First-principles data

- Sc10Ge3Si3 (P-62m, #189): MACE-MPA-0 (machine-learned potential) lowest optical-branch frequency at the BZ center (negative for an imaginary mode) 63.89 1/cm
- Ni3O4 (Fd-3m, #227), (001) biaxial strain, ε = +1%: PBEsol computed energy gap 0.0 eV
- HfTiN2 (Cm, #8): PBEsol ΔH_f -1.9 eV/atom
- GaAlInP3 (P1): PET-OMAD-S+D3(BJ) (machine-learned potential) volume 21 A^3/atom
- VZr2CN2 (I4mm, #107): PBE (remark: doubtful) ρ_0 × λ (∥ c) 19.26 10⁻¹⁶ Ω m²
- GePbCSn (R3m, #160): PET-OMAD-S (machine-learned potential) C11 111.2 GPa, C12 43.84 GPa, C13 46.07 GPa, C33 75.07 GPa, C44 -2.21 GPa
- TaSbO5 (Pm): PW91 ΔH_f -2.1 eV/atom
- Cu (Fm-3m): LDA volume 11 A^3/atom; vs observed: volume 11.81 Å³/atom (diffraction)